Simulation summary

* 1T-PtSe2 (P-3m1), at 3 GPa: DFT (PBE) DOS near EF (about ±0.2 eV) 0.239 states/eV per atom
* ordered GaAs₀.₇₅Sb₀.₂₅ (Cm, monoclinic): r2SCAN meta-GGA V/N 24.2 Å3/atom
* NaLaRu₂O₆ (I-42m, tetragonal): DFT (PBE) E_form -1.66 eV atom⁻¹
* LiAlC (P6₃/mmc, hexagonal): DFT (PBE) harmonic average of the effective mass of holes over crystal directions 0.607 mₑ, G_Hill 48.28 GPa, Hill-averaged Young's modulus 118.5 GPa, C11 262.9 GPa, C12 145.5 GPa
* In4Se3S (R3m), at 2 GPa: r2SCAN+D3(BJ) electron effective mass 0.10 mₑ
* AuBiSe₂ (P3m1, trigonal), at the lattice parameters of AuBiS₂: PBE+D3(BJ) DOS near EF (about ±0.2 eV) 0.332 states/eV per atom
* barium bismuthate (BaBiO₃) (P2₁/c, monoclinic), at the lattice parameters of SrBiO₃: r2SCAN meta-GGA computed lowest direct bandgap 1.352 eV
* strontium disilicide (SrSi₂) (P-3m1, trigonal): DFT (PBE) DOS near EF (about ±0.2 eV) 0.204 states/eV per atom, G_Hill 33.59 GPa, Hill-averaged Young's modulus 83.71 GPa, C11 121.9 GPa, C12 44.77 GPa, C13 29.56 GPa
* Ru₆CN₂ (P312, trigonal), at the lattice parameters of Ta₆CN₂: DFT-LDA DOS near EF (about ±0.2 eV) 1.281 states/eV per atom
* SrPbZr₂O₆ (P4/mmm, tetragonal): DFT (PBEsol) mass per unit volume 6.719 g/cc, average nearest-neighbor distance ⟨dNN⟩ 2.236 angstrom, unit-cell edge length a 4.137 angstrom, length of lattice vector c 8.279 angstrom, average Zr-site bond length (6 nearest neighbors) 2.069 angstrom
* CuInF₄ (C2/m, monoclinic), -2.4% (001) biaxial strain, out-of-plane dimension fixed: PBE0 (remark: doubtful: the step to a band edge, which was taken from another method's bands, may not hold here) computed band gap 1.22 eV
* rutile ruthenium dioxide, under biaxial strain of -2.4% in the (001) plane: DFT (PBEsol) V/N 9.9 Å3/atom; vs measured: unstrained RuO2 (P42/mnm): volume = 10.46 Å³/atom (diffraction)